Calculated properties

orthorhombic ScVO$_{3}$ (space group Ibca), temperature: 300, grain: 50
functional: Boltzmann equation in the hybrid HSE06
remark: without scattering by spins, k-mesh untested
HSE06-BTE ⟨κ$_{l}$⟩ at 300 K: 14.49 W/m·K
LTC in the most thermally resistive direction at 300 K from the phonon Boltzmann equation at the HSE06 level: 13.64 W/m·K
κ$_{ph}$ anisotropy ratio (max/min, 300 K, HSE06-BTE): 1.10
directionally averaged HSE06 κ$_{L}$ at 300 K with 50 nm grains: 6.9 W/m·K

orthorhombic MgSiN2 (space group Pna21), temperature: 300, grain: 1000
functional: Boltzmann equation in the hybrid HSE06
HSE06-BTE ⟨κ$_{l}$⟩ at 300 K: 58.49 W/m·K
LTC in the most thermally resistive direction at 300 K from the phonon Boltzmann equation at the HSE06 level: 53.50 W/m·K
κ$_{ph}$ anisotropy ratio (max/min, 300 K, HSE06-BTE): 1.14
mode-averaged relative phonon linewidth ⟨Γ/ω⟩ (HSE06 + BTE, 300 K): 0.42 %
proportion of lattice thermal conductivity due to interband phonon tunnelling at 300 K (Boltzmann transport, HSE06): 0.54 %
HSE06 mean phonon thermal conductivity κ$_{ph}$ from the Boltzmann transport equation at 300 K and 1000 nm grain size: 43.84 W/m·K
observed: thermal conductivity 23 W/(m K) (ceramic, 300 K)

tetragonal MgMnTe$_{2}$ (space group P$\bar{4}$m2), temperature: 300
functional: Boltzmann equation in the hybrid HSE06
remark: without scattering by spins
HSE06-BTE ⟨κ$_{l}$⟩ at 300 K: 12.18 W/m·K
LTC in the most thermally resistive direction at 300 K from the phonon Boltzmann equation at the HSE06 level: 11.83 W/m·K
κ$_{ph}$ anisotropy ratio (max/min, 300 K, HSE06-BTE): 1.09

MgZnS2 (space group Pna21), temperature: 300
functional: Boltzmann equation in the hybrid HSE06
HSE06-BTE ⟨κ$_{l}$⟩ at 300 K: 12.87 W/m·K
HSE06 lattice thermal conductivity along the least conductive direction at 300 K: 12.3 W/m·K
κ$_{ph}$ anisotropy ratio (max/min, 300 K, HSE06-BTE): 1.09
mode-averaged relative phonon linewidth ⟨Γ/ω⟩ (HSE06 + BTE, 300 K): 1.01 %
proportion of lattice thermal conductivity due to interband phonon tunnelling at 300 K (Boltzmann transport, HSE06): 1.34 %

CdInAlS4 (space group I-4), temperature: 300
functional: Boltzmann equation in the hybrid HSE06
HSE06-BTE ⟨κ$_{l}$⟩ at 300 K: 7.22 W/m·K
LTC in the most thermally resistive direction at 300 K from the phonon Boltzmann equation at the HSE06 level: 6.90 W/m·K
κ$_{ph}$ anisotropy ratio (max/min, 300 K, HSE06-BTE): 1.14
mode-averaged relative phonon linewidth ⟨Γ/ω⟩ (HSE06 + BTE, 300 K): 1.43 %

monoclinic CuMg$_{2}$V$_{2}$O$_{8}$ (space group P2$_{1}$/c), temperature: 300
functional: Boltzmann equation in the hybrid HSE06
remark: without scattering by spins
HSE06-BTE ⟨κ$_{l}$⟩ at 300 K: 5.83 W/m·K
LTC in the most thermally resistive direction at 300 K from the phonon Boltzmann equation at the HSE06 level: 4.42 W/m·K
κ$_{ph}$ anisotropy ratio (max/min, 300 K, HSE06-BTE): 1.49

ZnGa$_{2}$O$_{4}$ spinel, temperature: 300, grain: 20
functional: Boltzmann equation in the hybrid HSE06
HSE06-BTE ⟨κ$_{l}$⟩ at 300 K: 23.34 W/m·K
LTC in the most thermally resistive direction at 300 K from the phonon Boltzmann equation at the HSE06 level: 23.34 W/m·K
κ$_{ph}$ anisotropy ratio (max/min, 300 K, HSE06-BTE): 1.00
mode-averaged relative phonon linewidth ⟨Γ/ω⟩ (HSE06 + BTE, 300 K): 1.59 %
proportion of lattice thermal conductivity due to interband phonon tunnelling at 300 K (Boltzmann transport, HSE06): 3.17 %
directionally averaged HSE06 κ$_{L}$ at 300 K with 20 nm grains: 5.02 W/m·K
observed: thermal conductivity 22.1 W/(m K) (single crystal, 295 K, laser flash diffusivity)

hexagonal CaAl$_{9}$ZrO$_{15}$(BO$_{3}$) (space group P6$_{3}$/m), temperature: 300
functional: Boltzmann equation in the hybrid HSE06
HSE06-BTE ⟨κ$_{l}$⟩ at 300 K: 6.29 W/m·K
mode-averaged relative phonon linewidth ⟨Γ/ω⟩ (HSE06 + BTE, 300 K): 1.24 %
proportion of lattice thermal conductivity due to interband phonon tunnelling at 300 K (Boltzmann transport, HSE06): 16.80 %

orthorhombic SrCu$_{2}$O$_{3}$ (space group Cmmm), temperature: 300
functional: Boltzmann equation in the hybrid HSE06
remark: without scattering by spins
HSE06-BTE ⟨κ$_{l}$⟩ at 300 K: 7.69 W/m·K
LTC in the most thermally resistive direction at 300 K from the phonon Boltzmann equation at the HSE06 level: 4.22 W/m·K
κ$_{ph}$ anisotropy ratio (max/min, 300 K, HSE06-BTE): 2.51

tetragonal CuAl$_{3}$P$_{2}$Se$_{2}$ (space group P$\bar{4}$m2), temperature: 300, grain: 1
functional: Boltzmann equation in the hybrid HSE06
HSE06-BTE ⟨κ$_{l}$⟩ at 300 K: 8.58 W/m·K
LTC in the most thermally resistive direction at 300 K from the phonon Boltzmann equation at the HSE06 level: 4.27 W/m·K
κ$_{ph}$ anisotropy ratio (max/min, 300 K, HSE06-BTE): 2.51
mode-averaged relative phonon linewidth ⟨Γ/ω⟩ (HSE06 + BTE, 300 K): 1.11 %
proportion of lattice thermal conductivity due to interband phonon tunnelling at 300 K (Boltzmann transport, HSE06): 1.19 %
HSE06 mean phonon thermal conductivity κ$_{ph}$ from the Boltzmann transport equation at 300 K and 1 nm grain size: 0.682 W/m·K

orthorhombic Cu$_{3}$TaTe$_{2}$Se$_{2}$ (space group Cmm2), temperature: 300
functional: Boltzmann equation in the hybrid HSE06
HSE06-BTE ⟨κ$_{l}$⟩ at 300 K: 3.49 W/m·K
LTC in the most thermally resistive direction at 300 K from the phonon Boltzmann equation at the HSE06 level: 3.35 W/m·K
κ$_{ph}$ anisotropy ratio (max/min, 300 K, HSE06-BTE): 1.06
mode-averaged relative phonon linewidth ⟨Γ/ω⟩ (HSE06 + BTE, 300 K): 1.94 %
proportion of lattice thermal conductivity due to interband phonon tunnelling at 300 K (Boltzmann transport, HSE06): 1.35 %

orthorhombic ZnSiAsP (space group I2$_{1}$2$_{1}$2$_{1}$), temperature: 300
functional: Boltzmann equation in the hybrid HSE06
HSE06-BTE ⟨κ$_{l}$⟩ at 300 K: 19.72 W/m·K
LTC in the most thermally resistive direction at 300 K from the phonon Boltzmann equation at the HSE06 level: 19.12 W/m·K
κ$_{ph}$ anisotropy ratio (max/min, 300 K, HSE06-BTE): 1.05
mode-averaged relative phonon linewidth ⟨Γ/ω⟩ (HSE06 + BTE, 300 K): 0.72 %
proportion of lattice thermal conductivity due to interband phonon tunnelling at 300 K (Boltzmann transport, HSE06): 0.44 %

AgCdInSe3 (space group Cm), temperature: 300
functional: Boltzmann equation in the hybrid HSE06
HSE06-BTE ⟨κ$_{l}$⟩ at 300 K: 1.94 W/m·K
LTC in the most thermally resistive direction at 300 K from the phonon Boltzmann equation at the HSE06 level: 1.79 W/m·K
κ$_{ph}$ anisotropy ratio (max/min, 300 K, HSE06-BTE): 1.17
mode-averaged relative phonon linewidth ⟨Γ/ω⟩ (HSE06 + BTE, 300 K): 4.42 %
proportion of lattice thermal conductivity due to interband phonon tunnelling at 300 K (Boltzmann transport, HSE06): 4.41 %

monoclinic Ag$_{2}$CdSnSeS$_{3}$ (space group Pc), temperature: 300
functional: Boltzmann equation in the hybrid HSE06
HSE06-BTE ⟨κ$_{l}$⟩ at 300 K: 1.07 W/m·K
LTC in the most thermally resistive direction at 300 K from the phonon Boltzmann equation at the HSE06 level: 1.01 W/m·K
κ$_{ph}$ anisotropy ratio (max/min, 300 K, HSE06-BTE): 1.13
mode-averaged relative phonon linewidth ⟨Γ/ω⟩ (HSE06 + BTE, 300 K): 4.46 %
proportion of lattice thermal conductivity due to interband phonon tunnelling at 300 K (Boltzmann transport, HSE06): 9.93 %

Si2Se (space group Cmcm), temperature: 300
functional: Boltzmann equation in the hybrid HSE06+D3
HSE06-BTE ⟨κ$_{l}$⟩ at 300 K: 18.67 W/m·K
LTC in the most thermally resistive direction at 300 K from the phonon Boltzmann equation at the HSE06 level: 2.34 W/m·K
κ$_{ph}$ anisotropy ratio (max/min, 300 K, HSE06-BTE): 11.48
mode-averaged relative phonon linewidth ⟨Γ/ω⟩ (HSE06 + BTE, 300 K): 0.70 %
proportion of lattice thermal conductivity due to interband phonon tunnelling at 300 K (Boltzmann transport, HSE06): 0.36 %

MgAgAs-type LuNiSb, temperature: 300
functional: Boltzmann equation in the hybrid HSE06
HSE06-BTE ⟨κ$_{l}$⟩ at 300 K: 10.84 W/m·K
LTC in the most thermally resistive direction at 300 K from the phonon Boltzmann equation at the HSE06 level: 10.84 W/m·K
κ$_{ph}$ anisotropy ratio (max/min, 300 K, HSE06-BTE): 1.00
mode-averaged relative phonon linewidth ⟨Γ/ω⟩ (HSE06 + BTE, 300 K): 0.80 %
proportion of lattice thermal conductivity due to interband phonon tunnelling at 300 K (Boltzmann transport, HSE06): 0.48 %
observed: thermal conductivity 5.9 W/(m K) (polycrystal, 300 K, less the electrons' part, laser flash)

tetragonal ordered InSb$_{0.5}$As$_{0.5}$ (space group P$\bar{4}$m2), temperature: 300
functional: Boltzmann equation in the hybrid HSE06
remark: without scattering by electrons
HSE06-BTE ⟨κ$_{l}$⟩ at 300 K: 14.39 W/m·K
LTC in the most thermally resistive direction at 300 K from the phonon Boltzmann equation at the HSE06 level: 13.42 W/m·K
κ$_{ph}$ anisotropy ratio (max/min, 300 K, HSE06-BTE): 1.11

rhombohedral Sb$_{8}$Te$_{9}$ (space group R$\bar{3}$m)
functional: Boltzmann equation in the hybrid HSE06+D3
remark: without scattering by electrons
HSE06-BTE ⟨κ$_{l}$⟩ at 300 K: 1.96 W/m·K

NiAs-type MgSe, temperature: 300
functional: Boltzmann equation in the hybrid HSE06
HSE06-BTE ⟨κ$_{l}$⟩ at 300 K: 4.67 W/m·K
LTC in the most thermally resistive direction at 300 K from the phonon Boltzmann equation at the HSE06 level: 4.08 W/m·K
κ$_{ph}$ anisotropy ratio (max/min, 300 K, HSE06-BTE): 1.44
mode-averaged relative phonon linewidth ⟨Γ/ω⟩ (HSE06 + BTE, 300 K): 3.03 %
proportion of lattice thermal conductivity due to interband phonon tunnelling at 300 K (Boltzmann transport, HSE06): 3.55 %

chalcopyrite MgSiAs2 (space group I-42d), temperature: 300
functional: Boltzmann equation in the hybrid HSE06
HSE06-BTE ⟨κ$_{l}$⟩ at 300 K: 20.01 W/m·K
LTC in the most thermally resistive direction at 300 K from the phonon Boltzmann equation at the HSE06 level: 19.90 W/m·K
κ$_{ph}$ anisotropy ratio (max/min, 300 K, HSE06-BTE): 1.01
mode-averaged relative phonon linewidth ⟨Γ/ω⟩ (HSE06 + BTE, 300 K): 0.53 %
proportion of lattice thermal conductivity due to interband phonon tunnelling at 300 K (Boltzmann transport, HSE06): 0.62 %

hexagonal perovskite Ba$_{5}$Nb$_{4}$O$_{15}$, temperature: 300
functional: Boltzmann equation in the hybrid HSE06
HSE06-BTE ⟨κ$_{l}$⟩ at 300 K: 2.07 W/m·K
LTC in the most thermally resistive direction at 300 K from the phonon Boltzmann equation at the HSE06 level: 1.55 W/m·K
κ$_{ph}$ anisotropy ratio (max/min, 300 K, HSE06-BTE): 1.51
mode-averaged relative phonon linewidth ⟨Γ/ω⟩ (HSE06 + BTE, 300 K): 3.37 %
proportion of lattice thermal conductivity due to interband phonon tunnelling at 300 K (Boltzmann transport, HSE06): 26.49 %

orthorhombic Sc$_{2}$TiO$_{5}$ (space group Cmcm), temperature: 300
functional: Boltzmann equation in the hybrid HSE06
HSE06-BTE ⟨κ$_{l}$⟩ at 300 K: 9.24 W/m·K
LTC in the most thermally resistive direction at 300 K from the phonon Boltzmann equation at the HSE06 level: 8.51 W/m·K
κ$_{ph}$ anisotropy ratio (max/min, 300 K, HSE06-BTE): 1.13
mode-averaged phonon linewidth normalized by frequency at 300 K with the HSE06 hybrid functional: 2.5 %
off-diagonal share of the phonon thermal conductivity at 300 K calculated with HSE06: 7.56 %

orthorhombic SrPd$_{3}$O$_{6}$ (space group Cmmm), temperature: 300
functional: Boltzmann equation in the hybrid HSE06
HSE06-BTE ⟨κ$_{l}$⟩ at 300 K: 46.25 W/m·K
LTC in the most thermally resistive direction at 300 K from the phonon Boltzmann equation at the HSE06 level: 42.99 W/m·K
κ$_{ph}$ anisotropy ratio (max/min, 300 K, HSE06-BTE): 1.22
mode-averaged relative phonon linewidth ⟨Γ/ω⟩ (HSE06 + BTE, 300 K): 0.46 %
proportion of lattice thermal conductivity due to interband phonon tunnelling at 300 K (Boltzmann transport, HSE06): 0.46 %

triclinic BiMg$_{2}$MnO$_{6}$ (space group P1), temperature: 300
functional: Boltzmann equation in the hybrid HSE06
remark: without scattering by spins
HSE06-BTE ⟨κ$_{l}$⟩ at 300 K: 7.54 W/m·K
LTC in the most thermally resistive direction at 300 K from the phonon Boltzmann equation at the HSE06 level: 5.92 W/m·K
κ$_{ph}$ anisotropy ratio (max/min, 300 K, HSE06-BTE): 1.46

rhombohedral TlCuF$_{6}$ (space group R$\bar{3}$), temperature: 300
functional: Boltzmann equation in the hybrid HSE06
remark: without scattering by spins
HSE06-BTE ⟨κ$_{l}$⟩ at 300 K: 4.25 W/m·K
HSE06 lattice thermal conductivity along the least conductive direction at 300 K: 3.69 W/m·K
HSE06 anisotropy ratio (max/min) of the lattice thermal conductivity at 300 K: 1.46

ScAlO$_{3}$ perovskite, temperature: 300
functional: Boltzmann equation in the hybrid HSE06
HSE06-BTE ⟨κ$_{l}$⟩ at 300 K: 10.88 W/m·K
LTC in the most thermally resistive direction at 300 K from the phonon Boltzmann equation at the HSE06 level: 10.11 W/m·K
κ$_{ph}$ anisotropy ratio (max/min, 300 K, HSE06-BTE): 1.15
mode-averaged relative phonon linewidth ⟨Γ/ω⟩ (HSE06 + BTE, 300 K): 1.30 %
proportion of lattice thermal conductivity due to interband phonon tunnelling at 300 K (Boltzmann transport, HSE06): 6.21 %

tetragonal Na$_{2}$ZnSnS$_{4}$, temperature: 300
functional: Boltzmann equation in the hybrid HSE06
HSE06-BTE ⟨κ$_{l}$⟩ at 300 K: 2.20 W/m·K
LTC in the most thermally resistive direction at 300 K from the phonon Boltzmann equation at the HSE06 level: 2.01 W/m·K
κ$_{ph}$ anisotropy ratio (max/min, 300 K, HSE06-BTE): 1.14
mode-averaged relative phonon linewidth ⟨Γ/ω⟩ (HSE06 + BTE, 300 K): 3.87 %
proportion of lattice thermal conductivity due to interband phonon tunnelling at 300 K (Boltzmann transport, HSE06): 9.63 %

NdZnSbO (space group P4/nmm), temperature: 300, grain: 20
functional: Boltzmann equation in the hybrid HSE06
HSE06-BTE ⟨κ$_{l}$⟩ at 300 K: 3.31 W/m·K
LTC in the most thermally resistive direction at 300 K from the phonon Boltzmann equation at the HSE06 level: 2.05 W/m·K
κ$_{ph}$ anisotropy ratio (max/min, 300 K, HSE06-BTE): 1.93
mode-averaged relative phonon linewidth ⟨Γ/ω⟩ (HSE06 + BTE, 300 K): 2.50 %
proportion of lattice thermal conductivity due to interband phonon tunnelling at 300 K (Boltzmann transport, HSE06): 4.00 %
HSE06 mean phonon thermal conductivity κ$_{ph}$ from the Boltzmann transport equation at 300 K and 20 nm grain size: 1.82 W/m·K

cubic SrCu$_{3}$O$_{4}$ (space group Pm$\bar{3}$n), temperature: 300
functional: Boltzmann equation in the hybrid HSE06
remark: without scattering by spins
HSE06-BTE ⟨κ$_{l}$⟩ at 300 K: 11.90 W/m·K
LTC in the most thermally resistive direction at 300 K from the phonon Boltzmann equation at the HSE06 level: 11.90 W/m·K
κ$_{ph}$ anisotropy ratio (max/min, 300 K, HSE06-BTE): 1.00

orthorhombic Mg$_{2}$ZnO$_{3}$ (space group Immm), temperature: 300
functional: Boltzmann equation in the hybrid HSE06
HSE06-BTE ⟨κ$_{l}$⟩ at 300 K: 16.68 W/m·K
LTC in the most thermally resistive direction at 300 K from the phonon Boltzmann equation at the HSE06 level: 15.12 W/m·K
κ$_{ph}$ anisotropy ratio (max/min, 300 K, HSE06-BTE): 1.25
mode-averaged relative phonon linewidth ⟨Γ/ω⟩ (HSE06 + BTE, 300 K): 1.99 %
proportion of lattice thermal conductivity due to interband phonon tunnelling at 300 K (Boltzmann transport, HSE06): 3.24 %

hexagonal SrIn$_{2}$As$_{2}$ (space group P6$_{3}$/mmc), temperature: 300
functional: Boltzmann equation in the hybrid HSE06
remark: k-mesh untested
HSE06-BTE ⟨κ$_{l}$⟩ at 300 K: 4.69 W/m·K
LTC in the most thermally resistive direction at 300 K from the phonon Boltzmann equation at the HSE06 level: 3.83 W/m·K
κ$_{ph}$ anisotropy ratio (max/min, 300 K, HSE06-BTE): 1.34

tetragonal Ba$_{4}$Hf$_{3}$O$_{10}$ (space group I4/mmm), temperature: 300
functional: Boltzmann equation in the hybrid HSE06
HSE06-BTE ⟨κ$_{l}$⟩ at 300 K: 3.88 W/m·K
LTC in the most thermally resistive direction at 300 K from the phonon Boltzmann equation at the HSE06 level: 2.44 W/m·K
κ$_{ph}$ anisotropy ratio (max/min, 300 K, HSE06-BTE): 1.89
mode-averaged relative phonon linewidth ⟨Γ/ω⟩ (HSE06 + BTE, 300 K): 2.81 %
proportion of lattice thermal conductivity due to interband phonon tunnelling at 300 K (Boltzmann transport, HSE06): 13.07 %